Simulation summary

1. Te2Se (P63mc), +1% uniaxial strain along [1-100]: LDA atomic volume 28.9 Å^3/atom
2. ScAuAg (I4mm): r2SCAN+SOC atomic volume 18.3 Å^3/atom
3. LaTeBr (No. 129): WC atomic volume 29.6 Å^3/atom
4. MoSi2-type Zr2Pd (I4/mmm): r2SCAN+SOC atomic volume 20.0 Å^3/atom [experiment: volume = 19.87 Å³/atom (diffraction)]
5. lanthanum cadmium silicide La2CdSi (No. 47): HSE06 atomic volume 27.7 Å^3/atom
6. Sc-Zr-Ru-Rh compound ScZrRuRh (No. 99): r2SCAN atomic volume 17.0 Å^3/atom
7. indium lutetium scandium oxide In6LuScO2 (No. 225): r2SCAN atomic volume 21.2 Å^3/atom
8. Ca3SeC3 (P-6m2), -1% biaxial strain in the (0001) plane: PBEsol atomic volume 18.1 Å^3/atom
9. Mn-Fe compound Mn2Fe3 (No. 69): PET-OMat-S (machine-learned potential) atomic volume 11.3 Å^3/atom
10. Zr-Pt-Al compound ZrPt6Al (No. 123): rMS-RPBEl atomic volume 15.3 Å^3/atom
11. barium tantalum oxide Ba2TaO4 (No. 139), pressure: 2 GPa: OFR2 atomic volume 15.5 Å^3/atom
12. lead calcium molybdenum oxide Pb2CaMoO6 (No. 12): SevenNet-0+D3(BJ) (machine-learned potential) atomic volume 14.4 Å^3/atom
13. Sc2InGaO6 (P-3m1), at 1.5 GPa: PBEsol atomic volume 12.0 Å^3/atom
14. Au2Ga2S3Se (No. 156), pressure: 3 GPa: HSE06+D3(BJ) atomic volume 21.6 Å^3/atom
15. Pt-Pd compound PtPd3 (No. 65): SCAN atomic volume 14.7 Å^3/atom
16. NiPt2Ag3Bi6 (R-3): HSE06 atomic volume 23.9 Å^3/atom
17. PbB2SnO6 (No. 148): optPBE-vdW atomic volume 12.5 Å^3/atom
18. lithium gallium oxide LiGaO2 (No. 122): OFR2 atomic volume 10.7 Å^3/atom [experiment: LiGaO2 (Pna21): volume = 10.75 Å³/atom (diffraction)]
19. cesium sodium indium bromide Cs2NaInBr6 (No. 225): HSE06 atomic volume 35.7 Å^3/atom
20. zirconium niobium rhenium sulfide ZrNb2ReS8 (No. 156), +0.8% biaxial strain parallel to (0001): rVV10 atomic volume 20.6 Å^3/atom
21. Nb-Cu compound Nb2Cu (No. 129): r2SCAN+SOC atomic volume 16.1 Å^3/atom
22. Sc-Ti-Pd compound Sc2TiPd3 (No. 10): PBEsol atomic volume 16.8 Å^3/atom
23. cobalt indium carbide Co3InC (No. 221): LDA atomic volume 10.5 Å^3/atom
24. cadmium palladium silicide Cd2Pd3Si (No. 166): BEEF-vdW atomic volume 17.3 Å^3/atom
25. Au (Fm-3m), -3% uniaxial strain along [001]: PBEsol (remark: doubtful: the k-mesh, or the interpolation on it, may be too coarse) atomic volume 17.0 Å^3/atom [experiment: unstrained Au (Fm-3m): volume = 16.96 Å³/atom (diffraction)]
26. Ag-Zn-Bi compound AgZnBi (No. 12): N12 (remark: doubtful) atomic volume 21.9 Å^3/atom
27. GaAlB2P4 (Pm): HSE06 atomic volume 15.9 Å^3/atom
28. Ni5Al3 (Cmmm): OFR2 atomic volume 11.3 Å^3/atom
29. Ti4TaV3Mn2 (Amm2), +1% uniaxial strain along [100]: BEEF-vdW atomic volume 14.7 Å^3/atom
30. L10 IrMn (P4/mmm), +2.25% uniaxial strain along [001]: SevenNet-l3i5 (machine-learned potential) atomic volume 13.1 Å^3/atom [experiment: unstrained IrMn (P4/mmm): volume = 13.53 Å³/atom (diffraction)]
31. gallium oxide Ga2O3 (No. 160): PBEsol atomic volume 10.2 Å^3/atom [experiment: Ga2O3 (C2/m): volume = 10.44 Å³/atom (273 K, diffraction)]
32. hcp Sc (P63/mmc): PBEsol atomic volume 23.6 Å^3/atom [experiment: volume = 25.00 Å³/atom (diffraction)]